Volume: theory against experiment

C5H16Cl2O9P2Zn (P-1). Calculations give 9.81 Å³/atom with r2SCAN+rVV10. Experiment gives 10.27 Å³/atom (120 K, diffraction).

LiIrB (Fddd). Calculations give 12.25 Å³/atom with r2SCAN meta-GGA and 12.43 Å³/atom with GGA-PBE. Measurements give 12.21 Å³/atom (diffraction).

La3SbO3 (C2/m). Calculations give 21.95 Å³/atom with r2SCAN+rVV10, 21.5 Å³/atom with GGA-PBEsol and 22.06 Å³/atom with HSE06 hybrid DFT. In the lab it is 22.02 Å³/atom (293 K, diffraction).

BiPO4 (P3221). Calculations give 15.28 Å³/atom with r2SCAN meta-GGA and 15.03 Å³/atom with r2SCAN+rVV10. Measurements give 15.08 Å³/atom (diffraction).

Pr3InN (Pm-3m). Calculations give 26.29 Å³/atom with PET-OMat-S (machine-learned potential), 26.56 Å³/atom with CHGNet 0.3.0 (machine-learned potential) and 22.83 Å³/atom with GGA-PBEsol. In the lab it is 25.14 Å³/atom (diffraction).

C12H8O4 (C2/c). Calculations give 9.05 Å³/atom with r2SCAN+rVV10. Experiment gives 9.71 Å³/atom (diffraction).

C4H11NBr2 (Pnma). Calculations give 10.48 Å³/atom with r2SCAN+rVV10. Measurements give 10.80 Å³/atom (115 K, diffraction).

BaSnSi3O9 (P-6c2). Calculations give 13.54 Å³/atom with DFT-LDA, 13.95 Å³/atom with r2SCAN meta-GGA and 13.95 Å³/atom with HSE06 hybrid DFT. Experiment gives 13.77 Å³/atom (diffraction).

Cu6GeWS8 (P63mc). Calculations give 18.89 Å³/atom with r2SCAN meta-GGA. Measurements give 18.98 Å³/atom (diffraction).

crichtonite-type BaMn3Ti18O38. Calculations give 11 Å³/atom with r2SCAN+U. Measurements give 10.95 Å³/atom (diffraction).

TiTc (Pm-3m). Calculations give 14.44 Å³/atom with GGA-PBEsol, 14.96 Å³/atom with GGA-PBE and 14.76 Å³/atom with r2SCAN meta-GGA. Measurements give 15.04 Å³/atom (diffraction).

Co(SCN)2 (C2/m). Calculations give 15.29 Å³/atom with rVV10, 13.8 Å³/atom with DFT-LDA and 16.05 Å³/atom with SCAN+rVV10. In the lab it is 16.55 Å³/atom (2 K, diffraction).